[HSE] In2Ir (space group C2/m, no. 12), (001) biaxial strain, ε = +3%: volume = 20.5 Å³ per atom
[DFT-LDA] BiAlO2S (space group P4mm) (remark: doubtful: it includes the strain energy of another functional's geometry): energy of formation = -1.98 eV per atom
[SCAN0] SnAlNaTe2Se2 (space group C2, no. 5) (remark: doubtful: it includes the strain energy of another functional's geometry): energy of mixing from NaAlSnSe4 and NaAlSnTe4 in the I-4 structure = -0.653 meV/atom
[LAK] MgAgSb (space group F-43m): density of states within about 0.4 eV of the Fermi level = 0.143 states/eV per atom
[HSE] In3Sc6Cd2Mg (space group C2/m, no. 12) (remark: doubtful: the cell and its end members may not have kept one structure): energy of mixing from MgSc2In and CdSc2In in the P4/mmm structure = 3.555 meV/atom
[r²SCAN] TlLiCl2 (space group Cmcm, no. 63) (remark: without LO-TO splitting): top optical phonon = 371 cm⁻¹
[PET-OMAD-S (machine-learned potential)] PdRhBa2 (space group R3m, no. 160), +1.5% axial strain in the [1-100] direction: volume = 37.2 Å³ per atom
[r²SCAN] HgB2C8As8 (space group P-3m1, no. 164) (remark: doubtful: it includes the strain energy of another functional's geometry): energy of formation = 1.27 eV per atom
[OFR2] Al3RhRu2 (space group Cmmm, no. 65): energy of formation = -0.81 eV per atom
[DFT-LDA] Ga2PdCaSi (space group Imm2, no. 44): density of states within about 0.2 eV of the Fermi level = 0.318 states/eV per atom
[HSE] NaLiZnS2 (space group P3m1): energy of formation = -1.21 eV per atom
[r²SCAN] NbCu2 (space group Immm), on the lattice of NbPd2: density of states within about 0.2 eV of the Fermi level = 0.672 states/eV per atom, mean Fermi velocity = 3.627 10⁵ m/s, Drude plasma energy (mean over directions) = 4.734 eV, resistivity times mean free path, ρλ (mean over directions) = 11.36 10⁻¹⁶ Ω m²
[N12] scandium oxysulfide (space group P-3m1, no. 164), -3% axial strain in the [0001] direction: calculated smallest direct gap = 2.998 eV
[r²SCAN+rVV10] r-BN (space group R3m), at 1.5 GPa: calculated band gap = 4.53 eV [observed: BN (3-layer polytype, R3m) at ambient pressure: optical gap 5.95 eV (8 K, micro-photoluminescence)]
[GGA-PBEsol] Nb4CN (space group P-3m1, no. 164): resistivity at 300 K = 21.7 μΩ cm
[HSE] MoInO4F (space group C2/m, no. 12): calculated smallest direct gap = 5.573 eV